Simulation summary

With TM, we obtain for NbMoCN (P-6m2) (4 + 4 superlattice) a density of states within about 0.4 eV of the Fermi level of 0.508 states/eV per atom.
Calculations on ordered Sr0.5Ca0.5O (P-3m1) (periodic 3/3 multilayer) with PBEsol yield a bulk modulus of 103 GPa.
With MN12-SX, we obtain for YPtNiIn (P63mc) a density of states within about 0.4 eV of the Fermi level of 0.468 states/eV per atom.
Calculations on Zr4In2AlGa (Cmmm) (2 + 2 superlattice) with PBEsol (remark: doubtful: differences from other cells or methods may come from unequal k-meshes, smearings or other settings) yield a reflectance at 589 nm of 45.81 %, a refractive index at 589 nm of 3.111, an extinction coefficient at 589 nm of 2.462, a refractive index at 193 nm of 1.458 and an extinction coefficient at 193 nm of 2.805.
Calculations on trigonal BaSi2 (P-3m1) with r2SCAN yield an energy of formation of -0.42 eV per atom. In experiments on BaSi2 (Pnma), the formation enthalpy is -36.6 kcal/mol (298 K).
Calculations on La2TeSO2 (C2/m) (periodic 4/4 multilayer) with SevenNet-l3i5 (machine-learned potential) yield a shear modulus (Hill average) of 29.79 GPa, a Young's modulus (Hill average) of 78.51 GPa, a Poisson's ratio (Hill average) of 0.318, a longitudinal speed of sound in a polycrystal of 4.306 km/s, a transverse speed of sound in a polycrystal of 2.225 km/s and an elastic Debye temperature of 266.3 K.
Calculations on MgCdTeSe (P4mm) (periodic 2/2 multilayer) with TM yield a density of states within about 0.4 eV of the Fermi level of 0.142 states/eV per atom.
With r2SCAN+D3(BJ), we obtain for TaNbPt2Se6Te2 (P3m1) (periodic 1/1 multilayer) an energy of formation of -0.55 eV per atom.
With r2SCAN, we obtain for hcp Ni (P63/mmc) a net moment of 0.67 μB per atom. In the lab, Ni (fcc, Fm-3m) shows a saturation moment per atom of 0.604 μB.
Calculations on FrKAg2Te2 (P-3m1) with r2SCAN yield a calculated band gap of 0.83 eV.
With PBEsol, we obtain for hexagonal magnesium diboride a bulk modulus of 153 GPa. Measurements on MgB2 (P6/mmm) find a bulk modulus of 155 GPa (hexagonal MgB2 (AlB2 type), powder, 300 K, synchrotron x-ray diffraction in diamond anvil cell).
With HSE12, we obtain for OsRuAl4 (P21/c) (2 + 2 superlattice) (remark: doubtful: differences from other cells or methods may come from unequal k-meshes, smearings or other settings) a density of states within about 0.4 eV of the Fermi level of 0.239 states/eV per atom.
Calculations on americium(III) oxychloride (P4/nmm) with LDA+U yield a largest spin moment on one atom of 6.097 μB.
Calculations on Ru2NiPt8Au (Pmm2) (periodic 1/1 multilayer) with PET-OMat-S (machine-learned potential) yield an energy of formation of 0.07 eV per atom.
With TM, we obtain for Cr4CoRh (F-43m) (periodic 1/1 multilayer) a calculated band gap of 0.00 eV.
With rSCAN, we obtain for Mo2RhNi (Pmmn) a density of states within about 0.4 eV of the Fermi level of 0.702 states/eV per atom.